Computed values

crystal; symmetry; case; method; remark; V/N [Å3/atom]; measured
YAlO3; Pnma; -; SevenNet-l3i5 (machine-learned potential); -; 10.5; YAlO3 (P63/mmc): volume 12.34 Å³/atom (diffraction)
tetragonal CuCoY2C; P4/mmm, tetragonal; -; rSCAN; -; 17.4; -
hexagonal SnInSb; P63mc, hexagonal; +1.2% uniaxial strain along [0001]; r²SCAN+D3(BJ); -; 29.3; -
tetragonal SnNiSrGe2; I4mm, tetragonal; -; MACE-MPA-0 (machine-learned potential); -; 21.6; -
trigonal Ru2SrO6; P-31m, trigonal; -0.8% biaxial strain in the (10-10) plane; GAM; -; 14.0; -
rhombohedral SnZnS3; R-3, rhombohedral; -; rVV10; -; 22.2; -
A15 PtTa3; -; -; DFT-LDA; -; 16.5; -
orthorhombic Ir4Ti3HfY2; C222, orthorhombic; -; r2SCAN meta-GGA; -; 19.8; -
orthorhombic Cu2SrTe2; Fmmm, orthorhombic; -; DFT (PBEsol); -; 23.4; -
triclinic MoOBr2Cl2; P1, triclinic; -; vdW-DF3-opt2; -; 24.0; -
Ba2HgCu; R3m; -; HSE06 hybrid DFT; -; 41.7; -
InAl3P2As2; R3m; +2% biaxial strain in the (0001) plane; r2SCAN meta-GGA; -; 23.6; -
monoclinic Pt3TeSSe4; Cm, monoclinic; -; BEEF-vdW; doubtful: it relaxed to a cell whose proportions differ from the given one's by over 8%; 24.6; -
MgCdSnSeS2; Cm; -; r2SCAN meta-GGA; -; 21.9; -
tetragonal Be4CsP3; P4/mmm, tetragonal; at 4 GPa; r2SCAN meta-GGA; -; 16.1; -
orthorhombic AlIn3P3As; Amm2, orthorhombic; -; CHGNet 0.3.0 (machine-learned potential); -; 25.5; -
rhombohedral ordered Ge0.5Si3.5C; R3m, rhombohedral; -2% biaxial strain in the (0001) plane; DFT (PBEsol); -; 15.7; -
orthorhombic InNa3P2; Ibam, orthorhombic; -3% biaxial strain in the (001) plane; r²SCAN+D3(BJ)-ATM; -; 22.9; unstrained InNa3P2 (P21/c): volume 22.15 Å³/atom (diffraction)
LaScNi2Ga2; C2/m; -; N12; -; 17.9; -
CuPt-ordered Ga2SbAs; R3m; 1 + 1 superlattice; rSCAN; -; 25.9; -
rhombohedral SnSrNa2Br6; R3, rhombohedral; -; r2SCAN meta-GGA; -; 33.2; -
beta-Mo2HfO8; -; +3% uniaxial strain along [100]; r²SCAN+SOC; -; 12.9; -
monoclinic ordered Hf2In0.5Ga0.5; C2/m, monoclinic; -; r²SCAN+SOC; -; 20.7; -
KLiTe; Pnma; -; PET-OMat-S (machine-learned potential); -; 29.6; KLiTe (P4/nmm): volume 30.12 Å³/atom (diffraction)